crystal; symmetry; system; functional; remark; result; observed
CsBaF3; R3c; -; HSE06; -; computed smallest direct gap 7.653 eV; -
cubic GaN; -; +1.5% [111] uniaxial strain; WC; -; computed smallest direct gap 1.444 eV; unstrained GaN (zincblende, F-43m): band gap = 3.3 eV (0 K)
AsB3GaN3; R3m; -; HISS+SOC; doubtful; computed smallest direct gap 1.435 eV; -
Mg8SeTe7; P3m1; -; HSE06; -; "computed smallest direct gap 2.933 eV; hole mass (harmonic mean over directions) 0.622 m_e"; -
silver zinc iodide AgZn2I5; P1; at 3 GPa; HSE06; -; computed smallest direct gap 3.178 eV; -
Ca2Al2Se5; P-3m1; +1% biaxial strain in the (0001) plane; HSE06+D3; -; "computed smallest direct gap 1.629 eV; energy relative to the unstrained cell 1.579 meV/atom; mean in-plane stress, positive in tension 0.968 GPa"; -
indium aluminum phosphide In5AlP6; P3m1; -; mTASK; -; computed smallest direct gap 2.203 eV; -
Al2As3Ga2P; Fmm2; -0.75% biaxial strain parallel to (001); r2SCAN; -; computed smallest direct gap 1.782 eV; -
calcium titanium oxide CaTi2O5; Pmmn; -; DSH; -; computed smallest direct gap 6.462 eV; -
InGaSTe; P-3m1; -1.5% biaxial strain in the (0001) plane; r²SCAN+rVV10; doubtful: the gap is so narrow that the bands may be crossed or inverted; computed smallest direct gap 0.052 eV; -
chalcopyrite CdGeP2; -; +1% biaxial strain parallel to (001); HSE06; -; "computed smallest direct gap 1.581 eV; energy relative to the unstrained cell 1.405 meV/atom; mean in-plane stress, positive in tension 0.990 GPa"; CdGeP2 (chalcopyrite, I-42d): band gap = 1.72 eV (300 K, direct, undoped)
BaO9Si4; C2; constrained to the PbSi4O9 lattice; HSE06; -; computed smallest direct gap 6.520 eV; -
potassium gold chloride KAuCl2; R-3m; -; HSE06; -; computed smallest direct gap 5.263 eV; -
FrKF2; R-3m; -1.2% biaxial strain in the (0001) plane; CAM-B3LYP; -; computed smallest direct gap 10.23 eV; -
silver zinc indium selenide AgZn2InSe4; I-42m; -; HSE06; -; computed smallest direct gap 1.482 eV; -
barium aluminum telluride BaAl2Te4; Cccm; -; LDA; -; computed smallest direct gap 1.615 eV; -
Cd2Pb2S3Se; R-3m; +1.2% [1-100]/[0001] shear strain; r2SCAN; -; computed smallest direct gap 1.247 eV; -
zinc oxide ZnO; P63/m; -; B1WC; -; computed smallest direct gap 2.482 eV; ZnO (wurtzite, P63mc): band gap = 3.37 eV
Al4As3InNP; Cm; constrained to the Al4GaNPAs3 lattice; r2SCAN; -; computed smallest direct gap 1.306 eV; -
CuPt-ordered AlAs2Ga; R3m; at 1.5 GPa; vdW-DF3-opt2; -; computed smallest direct gap 0.739 eV; -
N2SeZr2; P63/mmc; -; HISS; -; computed smallest direct gap 2.962 eV; -
NO2ScZn2; Cmc21; -; PBE0; -; computed smallest direct gap 4.229 eV; -
indium aluminum antimonide In3AlSb4; I-42m; -; PBEsol; doubtful: the gap is so narrow that the bands may be crossed or inverted; computed smallest direct gap 0.079 eV; -
barium scandium tantalum oxide Ba2ScTaO6; I4/mmm; constrained to the Ba2YTaO6 lattice; BLYP; -; computed smallest direct gap 2.927 eV; unstrained Ba2ScTaO6 (Fm-3m): band gap = 4.66 eV (powder, diffuse reflectance)